Q: What does HSE06 give for Fe$_3$Ni$_4$Pt (P$\bar{1}$)?
A: The magnetic moment is 1.58 μB/atom.

Q: What does PBEsol give for a (11$\bar{2}$0) thin film of Al$_4$Co$_2$PtRu (approximately 8 Å thick, {110} in cubic notation, with silicon replacing the outermost aluminum)?
A: The magnetic moment is 0.02 μB/atom.

Q: What does PBEsol give for Fe$_4$NiPt(110) (Pmmm) (4.2 Å thick) (remark: doubtful)?
A: The magnetic moment is 2.13 μB/atom.

Q: What does optPBE-vdW give for C$_2$Mn$_2$Sr (I4/mmm)?
A: The magnetic moment is 0.66 μB/atom.

Task: estimate the r2SCAN result for Co$_2$Ni$_3$Pt$_5$(100) (C2/m) (12.2 Å thick).
Answer: magnetic moment 0.90 μB/atom

Task: estimate the LDA result for MoSe$_8$Ti$_2$Zr (C2/m).
Answer: magnetic moment 0.00 μB/atom

Q: What does r2SCAN+rVV10 give for Fe$_2$Ni$_2$PdPt(110) (P4/mmm) (7.4 Å thick)?
A: The magnetic moment is 1.44 μB/atom.

Q: What does HSE06+D3(BJ) give for Mo$_2$S$_4$SeTe$_3$V$_2$ (Pm)?
A: The magnetic moment is 0.17 μB/atom.

Task: estimate the PBEsol result for Co$_4$CuRu$_3$ (Cm).
Answer: magnetic moment 0.74 μB/atom

Q: What does HSE12s give for Al$_3$Co$_2$Mn(110) (P4/mmm) (6.0 Å thick)?
A: The magnetic moment is 1.20 μB/atom.

Q: What does PBEsol give for a (0001) thin film of Co$_3$Ti (approximately 8 Å thick, with Ta on the outermost Ti sites)?
A: The magnetic moment is 0.66 μB/atom.

Task: estimate the r2SCAN result for CoFe$_6$MnNi$_6$Pt$_2$ (Cm).
Answer: magnetic moment 1.77 μB/atom

Task: estimate the HSE06 result for a (110) thin film of Al$_2$NiRh (approximately 12 Å thick, with Co on the outermost Al sites).
Answer: magnetic moment 0.60 μB/atom

Task: estimate the HSE06 result for CoGaMo(100) (I4mm) (11.0 Å thick).
Answer: magnetic moment 0.66 μB/atom

Task: estimate the r2SCAN-L result for Cr2Fe5 (I4/mmm).
Answer: magnetic moment 1.57 μB/atom

Q: What does AM05 give for CoNi$_4$Pd (P3m1)?
A: The magnetic moment is 0.75 μB/atom.

Task: estimate the r2SCAN+rVV10 result for Au$_2$MnZn (Fm$\bar{3}$m).
Answer: magnetic moment 1.06 μB/atom
As measured, Au2MnZn (B2, Pm-3m) has a saturation moment per atom of 1.15 μB.

Q: What does r2SCAN+rVV10 give for Cr$_2$GaSe$_8$V$_2$(110) (Imm2) (5.0 Å thick)?
A: The magnetic moment is 0.69 μB/atom.

Task: estimate the r2SCAN+D3(BJ) result for the (11-20) surface of La2ZnVO6 (R-3) (11.1 Å film).
Answer: magnetic moment 0.10 μB/atom

Task: estimate the PBEsol result for the (110) surface of MnCo4Ga5 (P4/mmm) (7.9 Å film).
Answer: magnetic moment 0.33 μB/atom

Q: What does r2SCAN+rVV10 give for FeCo2Ga (Fm-3m)?
A: The magnetic moment is 1.28 μB/atom.
As measured, it has a saturation moment per atom of 1.292 μB.

Q: What does HSE06 give for CoFeSb$_4$(110) (P2/m) (8.4 Å thick)?
A: The magnetic moment is 0.50 μB/atom.

Task: estimate the PBEsol+SOC result for MgCd$_{2}$CuO$_{4}$ (Cmmm).
Answer: magnetic moment 0.12 μB/atom

Q: What does HLE17 give for the (001) surface of MnPd4 (I4/m) (7.8 Å film) (remark: not the ground state)?
A: The magnetic moment is 1.03 μB/atom.

Task: estimate the r2SCAN+rVV10 result for the (110) surface of Ti5NiGa4 (P4/mmm) (3.9 Å film).
Answer: magnetic moment 0.52 μB/atom

Q: What does PBEsol give for Ni$_3$Rh(100) (I4/mmm) (5.3 Å thick)?
A: The magnetic moment is 0.72 μB/atom.

Q: What does r2SCAN give for IrLiMnO$_6$(11$\bar{2}$0) (P312) (7.5 Å thick) (remark: doubtful)?
A: The magnetic moment is 0.19 μB/atom.

Q: What does HSEsol give for the (11-20) surface of LaCrAs2 (R-3m) (6.0 Å film)?
A: The magnetic moment is 0.78 μB/atom.

Task: estimate the HSE06 result for F$_6$FrRh(11$\bar{2}$0) (R$\bar{3}$) (4.0 Å thick).
Answer: magnetic moment 0.25 μB/atom

Q: What does r2SCAN give for a (001) thin film of Y$_2$O$_3$ (yttrium sesquioxide) (approximately 13 Å thick, with Gd on the outermost Y sites)?
A: The magnetic moment is 0.70 μB/atom.

Q: What does HSE12 give for F$_6$MgMn$_2$ (R$\bar{3}$)?
A: The magnetic moment is 1.11 μB/atom.

Task: estimate the PBEsol result for wolframite-type FeMoO4 (P2/c).
Answer: magnetic moment 0.67 μB/atom